## Na3LiS4 [P-6m2], -2% uniaxial strain along [0001]
DFT (PBEsol) results
remark: without LO-TO splitting
top optical phonon: 470 cm-1

## 2H-GaAs, -1.6% uniaxial strain along [1-100]
SevenNet-0 (machine-learned potential) results
remark: without LO-TO splitting
top optical phonon: 222 cm-1
experiment: GaAs (P63mc): highest zone-centre phonon 267 cm⁻¹ (nanostructure, Raman scattering at room temperature)

## NiPt2 [Fm-3m]
MACE-MPA-0 (machine-learned potential) results
remark: without LO-TO splitting
top optical phonon: 224 cm-1

## Sb2SeTe2, two-dimensional crystal
DFT (PBE) results
remark: without LO-TO splitting
top optical phonon: 178 cm-1

## CsNaS [P4/nmm]
DFT (PBE) results
remark: without LO-TO splitting
top optical phonon: 206 cm-1

## B1 TaC
DFT (PBE) results
remark: without LO-TO splitting
top optical phonon: 538 cm-1

## MgHgSe2 [R3m]
DFT (PBE) results
remark: without LO-TO splitting
top optical phonon: 260 cm-1

## Sr3HfSn2O9 [Cmmm]
SevenNet-0 (machine-learned potential) results
remark: without LO-TO splitting
top optical phonon: 776 cm-1

## HfZrC2 [P4/mmm], -3.6% uniaxial strain along [001]
PET-MAD-S 1.6 (machine-learned potential) results
remark: without LO-TO splitting
top optical phonon: 614 cm-1

## TiMn2NbO8 [Cmmm]
PET-OMat-S (machine-learned potential) results
remark: not the ground state; without LO-TO splitting
top optical phonon: 741 cm-1

## SnSSe [P2/m], +1% uniaxial strain along [001]
PBE+D3 results
remark: without LO-TO splitting
top optical phonon: 295 cm-1

## CdHgSTe [P3m1], +1.6% biaxial strain in the (0001) plane, other dimensions held
PET-OMat-S+D3(BJ) (machine-learned potential) results
remark: without LO-TO splitting
top optical phonon: 245 cm-1

## SiGe3 [P-6m2], +2% uniaxial strain along [1-100]
DFT (PBEsol) results
remark: without LO-TO splitting
top optical phonon: 446 cm-1

## HfTiO4 [P-4m2]
SevenNet-l3i5 (machine-learned potential) results
remark: without LO-TO splitting
top optical phonon: 688 cm-1

## TiS2 [P-3m1]
DFT (LDA) results
remark: without LO-TO splitting
top optical phonon: 386 cm-1

## rock-salt InN, +1.6% biaxial strain in the (001) plane
RPBE results
remark: without LO-TO splitting
top optical phonon: 284 cm-1
experiment: InN (F-43m): highest zone-centre phonon 457 cm⁻¹ (film, Raman scattering)

## InGaS2 [P63mc], on the lattice of InGaSe2
PBE+D3(BJ) results
remark: without LO-TO splitting
top optical phonon: 295 cm-1

## wurtzite AlAs [P63mc]
GFN1-xTB (tight binding) results
remark: without LO-TO splitting
top optical phonon: 343 cm-1
experiment: AlAs (zinc blende, F-43m): highest zone-centre phonon 363 cm⁻¹ (Raman)

## Mg3Zn5Se8 [Pm]
MACE-MPA-0 (machine-learned potential) results
remark: without LO-TO splitting
top optical phonon: 290 cm-1

## K2AgSbS4 [Fddd]
PET-MAD-S 1.6 (machine-learned potential) results
remark: without LO-TO splitting
top optical phonon: 385 cm-1

## IrNiSi2 [Pmn21]
PET-OMat-S (machine-learned potential) results
remark: without LO-TO splitting
top optical phonon: 456 cm-1

## Au4OS [P-43m]
DFT (PBE) results
remark: without LO-TO splitting
top optical phonon: 506 cm-1

## BPS4 [I222], +3.6% biaxial strain in the (001) plane
PBEsol+D3(BJ) results
remark: without LO-TO splitting
top optical phonon: 711 cm-1

## Y4AlN5 [R-3m]
PET-MAD-S 1.6 (machine-learned potential) results
remark: without LO-TO splitting
top optical phonon: 617 cm-1